According to Boltzmann equation in r²SCAN, Ag3B5O9 (space group P212121) (temperature: 450) has an average κL at 450 K (BTE, r2SCAN) of 1.19 W/(m K), a lowest principal lattice thermal conductivity at 450 K from the phonon Boltzmann equation with r2SCAN force constants of 0.84 W/(m K), a max-to-min anisotropy ratio of the phonon thermal conductivity at 450 K from r²SCAN BTE calculations of 1.76, a ⟨Γ/ω⟩ (phonon BTE, r2SCAN, 450 K) of 6.00 % and a relative coherence contribution to the lattice thermal conductivity at 450 K (BTE, r2SCAN) of 72.60 %.

According to r²SCAN+U, LaMoO6SrTc (space group P2_1) has a calculated Kane energy at the minimum direct band gap of 0.25 eV, a calculated energy of the absorption threshold above the fundamental gap of 0.45 eV, a birefringence at 589 nm of 2.784 and a real refractive index (589 nm) of 2.63.

At the HSE06 level, As2CdGe3P4Zn2 (space group Fdd2) shows a calculated VBM–CBM gap of 1.5 eV.

According to r²SCAN, wurtzite SZn (space group P6_3mc) (temperature: 300) has a largest eigenvalue of κ_lat (r2SCAN, phonon BTE, T = 300 K) of 37.71 W/(m K), an average lattice thermal conductivity κL at room temperature without isotope scattering (Boltzmann transport equation, r2SCAN) of 40.40 W/(m K), a Γ_4ph/Γ_total of heat-carrying phonons at room temperature (r2SCAN, BTE) of 20.8 %, a thermal-conductivity-weighted median phonon mean free path at room temperature from r2SCAN BTE calculations of 395.0 nm, a phononic thermal conductivity κph parallel to the crystallographic a axis at room temperature from the BTE at the r2SCAN level of 36.33 W/(m K) and a r2SCAN lattice thermal conductivity κL in the b direction at room temperature from the phonon Boltzmann equation of 36.33 W/(m K). In the lab, SZn (wurtzite, P63mc) shows a thermal conductivity of 27 W/(m K) (in the basal plane).

At the HSE06 level, Be6FMg9N7O4 (space group P1) shows a calculated VBM–CBM gap of 4.9 eV.

According to HSE06+D3, AlBrTe (space group Pbca) has a calculated VBM–CBM gap of 3.9 eV.

At the Boltzmann equation in the hybrid HSE06, with As's mass set to 31 level, AsGa5KP5Sn (space group P3m1) (temperature: 300, mass of: As, mass: 31.0) shows a HSE06 Boltzmann-transport mean phonon thermal conductivity at room temperature with mass substitution on one element of 12.61 W/(m K), a lattice thermal conductivity along the most conductive direction at room temperature from the Boltzmann transport equation (HSE06, atomic mass of one element changed) of 17.71 W/(m K), a lowest directional κL at room temperature from the HSE06 phonon Boltzmann transport equation with one element's mass modified of 2.43 W/(m K), a ratio of maximum to minimum directional lattice thermal conductivity at room temperature from the Boltzmann transport equation with HSE06 and a modified atomic mass for one element of 7.29, a HSE06-BTE mean phonon thermal conductivity κph at room temperature with no isotope disorder and the mass of one element substituted of 13.37 W/(m K) and a phonon ⟨Γ/ω⟩ at room temperature (HSE06, BTE, modified mass for one element) of 0.63 %.

At the HSE06 level, GePbSn2Te4 (space group Cm) shows a calculated VBM–CBM gap of 0.2 eV.

At the MPB, on r²SCAN with the gap of HSE06 level, NSTa (space group P2_13) shows a minimum center-to-center spacing of two waveguides at a wavelength of 1550 nm of 1114 nm.

At the r²SCAN level, AuZn2 (space group P-62m) shows a net magnetization of 0.0 μ_B/atom.

According to r²SCAN, the (121) facet of CaNi2O4 (space group P2/c) has a VBM depth below vacuum of 4.5 eV.

At the HSE06 level, CsO3Pa (space group Pm-3m) shows a calculated Eg^dir of 4.95 eV, a density ρ of 7.97 g cm⁻³ and an E_compound − E_competing phases of 35 meV per atom.

At the r²SCAN+rVV10 level, Cs2F5NbO2 (space group Fmm2) shows a volume of 20 A^3/atom.

According to r²SCAN+rVV10, Au21Pt4Sb4Sc25Sn21 (space group R3m) has a density ρ of 9.03 g cm⁻³, an E_compound − E_competing phases of 7 meV per atom and a cohesive energy (E_coh) of 4.84 eV atom⁻¹.

At the r²SCAN level, In4O (space group P-3m1) shows a volume of 22 A^3/atom.

At the Meep, on r²SCAN with the gap of G₀W₀@r²SCAN level, Ca4LaBiTe4 (space group I4/m) (gap: G0W0, wavelength: 248, period: 100, width: 30, height: 150) shows a wire-grid extinction ratio (ER) at λ = 248 nm of 40.3 dB and a 248 nm transmittance as a wire-grid polarizer of 43 %.

At the r²SCAN level, the (21-30) facet of O3ScY (space group P6_3cm) shows a surface energy per unit area of 1.3 J m⁻².

According to PBEsol, GeS4Y5 (space group I4/m) has a formation enthalpy of -1.9 eV atom⁻¹.

According to r²SCAN+U, F5K2Ni (space group P2_12_12_1) has a min ω_opt(Γ) over both magnetic orders of 50 cm⁻¹ and a spin-phonon frequency shift Δω at Γ of 0 cm⁻¹.

According to r²SCAN, Al2CaO4 (space group R3m) has a formation enthalpy of -3.2 eV atom⁻¹. Experiment gives Al2CaO4 (P21/c) a formation enthalpy of -2320 kJ/mol (298 K, thermochemical tables).

According to r²SCAN+D4, Te3Zr (space group P2_1/m) has a volume of 30 A^3/atom. When Te3Zr (P21/m) is measured, the volume is 28.95 Å³/atom (293 K, diffraction).

According to r²SCAN+rVV10, AlCsO4Ti (space group Pna2_1) has a bulk elastic modulus of 39 GPa.

According to r²SCAN, B4CaN2OSc4 (space group P3m1) has an elastic shear modulus of 159 GPa and a Young's modulus (Y) of 370 GPa.

According to r²SCAN+rVV10, MgCdSb4 (space group C2221) has a density ρ of 5.73 g cm⁻³, an E_compound − E_competing phases of 91 meV per atom and a cohesive energy (E_coh) of 2.46 eV atom⁻¹.